Calculated properties

crystal; symmetry; method; bulk modulus [GPa]; measured
In2GaO4; Fd-3m; r2SCAN; 159; -
La3InO6; R-3; r2SCAN; 125; -
Al2 Li1 Mg2 Nb1 O12 Si2; P2₁; r2SCAN; 62; -
Bi2 Mo1 O14 V2 W1; P1̄; r²SCAN+rVV10; 67; -
Ag4 Ca2 Cl16 Ge1 Sn3; P1; r²SCAN+rVV10; 15; -
Lu1 Ni4 Sn1; F4̄3m; r2SCAN; 159; -
Pr2IrAg; P4/mmm; r2SCAN; 78; -
Al1 Cs4 In3 P8 Si2; C2; r²SCAN+rVV10; 33; -
Sr3Y8CuF32; P1; r2SCAN; 69; -
ordered Cd₀.₅Zn₀.₅O; Pna2₁; r²SCAN+rVV10; 131; -
Cs1 Nb3 O8; Cmcm; r2SCAN; 70; -
Ir3 O8 Sr2; P4₁32; r²SCAN+rVV10; 101; -
ReSb5O12(SO4)4; P1; r²SCAN+rVV10; 51; -
Cd2 Fe1 Ti2; I4/mmm; r2SCAN; 96; -
B1 Be2 N4 P1; I4̄; r2SCAN; 271; -
Os3 Re1 Sc2 Ta1 Zr1; Pmm2; r2SCAN; 217; -
Cu3 Sb1 Te4; I4̄2m; r²SCAN+rVV10; 57; -
Li8TaO6; P-1; r2SCAN; 106; -
Ni12 P7 Zr2; P6̄; r2SCAN; 207; -
CaIn₂S₄ (calcium indium sulfide); Cccm; r2SCAN; 40; -
FeTaO₄ (iron(III) tantalate); I4₁md; r²SCAN+U; 222; -
Ca1 Ge2 Li4 N6 Sr2; Cm; r2SCAN; 73; -
pyrite-type silica; -; r2SCAN; 351; SiO2 (rutile type, P42/mnm): bulk modulus 313 GPa (single crystal, single-crystal XRD compression)
Ba1 La1 Pt1 Si3; Cmme; r2SCAN; 82; -
N4 Si1 Sn1 Zn2; Pna2₁; r²SCAN+rVV10; 184; -
YZr11N16; Pm; r2SCAN; 197; -
In1 Li1 S3 Se1 Zn2; P2/m; r²SCAN+rVV10; 40; -
Al1 As3 Ca3; Pnma; r2SCAN; 50; -
C8 Nb3 Sc6; P1̄; r2SCAN; 180; -
Al3 Sb1 Te6; P3̄1c; r2SCAN; 10; -
Hg1 S1 Se3 Zn3; Cm; r²SCAN+rVV10; 67; -
Cu4 S3; P3̄m1; r2SCAN; 93; -